compound, symmetry, functional, result, experiment
Ti3GeC2 MAX phase, -, r2SCAN+rVV10, atomic volume 12.2 Å3/atom, -
HgF, I4/mmm, "PET-OMATPES (a learned potential that was trained on r2SCAN), at its own relaxed structure and not DFT's", atomic volume 18.4 Å3/atom, volume 18.25 Å³/atom (diffraction)
monoclinic tungsten(IV) oxide, -, vdW-DF2, magnetic moment 0.00 Bohr magnetons per atom, -
CaFe4Sb12, No. 204, rev-vdW-DF2, unit-cell parameter a 9.161 Å, a = 9.171 Å (skutterudite)